compound; symmetry; system; theory; remark; result; experiment
Cu2Na2TeO6; No. 12; -; r2SCAN+rVV10; -; largest spin moment on one atom 0.650 μB; -
Ti4CN3; No. 47; +4.5% biaxial strain in the (001) plane, other dimensions held; PBEsol; -; "density of states within about 0.2 eV of the Fermi level 0.416 states/eV per atom; energy relative to the unstrained cell 74.82 meV/atom; mean in-plane stress, positive in tension 25.86 GPa"; -
AlGa2In3P6; No. 156; -; GFN1-xTB (tight binding); -; volume 24.0 Å³ per atom; -
GeSi4C5; R3m; -; PBEsol; -; hole mass (harmonic mean over directions) 0.595 m_e; -
WC; No. 225; -; PBEsol; -; volume 10.3 Å³ per atom; WC (P-6m2): volume = 10.38 Å³/atom (diffraction)
Zn3CdMg2O6; No. 156; +2% biaxial strain in the (11-20) plane; PBEsol+D3; -; calculated band gap 1.22 eV; -
ordered Ge0.1875Si0.8125; No. 8; -1.6% biaxial strain in the (001) plane; GLLB-SC; -; mean electron effective mass 0.29 electron masses; -
NbTaO5; No. 107; at 2 GPa; PBEsol; doubtful; hole mass (harmonic mean over directions) 1.442 m_e; -
Li6Eu6As17; I-43m; -; PBE+U; -; volume 23.7 Å³ per atom; -
GaAl3O6; R3; +4.5% uniaxial strain along [0001]; PBEsol; -; calculated band gap 4.41 eV; GaAl3O6 (alloy, R-3c): band gap = 7.88 eV (film, XPS energy-loss onset)
Heusler SnFe2Ti; No. 225; -1% biaxial strain in the (001) plane; PBE; -; volume 13.6 Å³ per atom; unstrained SnFe2Ti (Fm-3m): volume = 14.01 Å³/atom (diffraction)
cubic perovskite AlLaO3; -; +3.38% shear strain between [001] and [110]; GW (G0W0 from PBEsol); -; calculated smallest direct gap 4.875 eV; unstrained AlLaO3 (perovskite, R-3c): band gap = 5.6 eV
Cu2ScN2I; I-4m2; -; r2SCAN; -; density of states within about 0.2 eV of the Fermi level 0.300 states/eV per atom; -
Mg2Sb2O5; No. 164; -; rev-vdW-DF2; -; formation energy -1.76 eV per atom; -
hcp Ru; -; -; PBE; -; calculated band gap 0.00 eV; band gap = 0 eV (hexagonal, a metal, no gap)
Ta3AlC2; P63/mmc; +2% uniaxial strain along [0001]; PBEsol; -; volume 13.2 Å³ per atom; unstrained Ta3AlC2 (P63/mmc): volume = 13.32 Å³/atom (293 K, diffraction)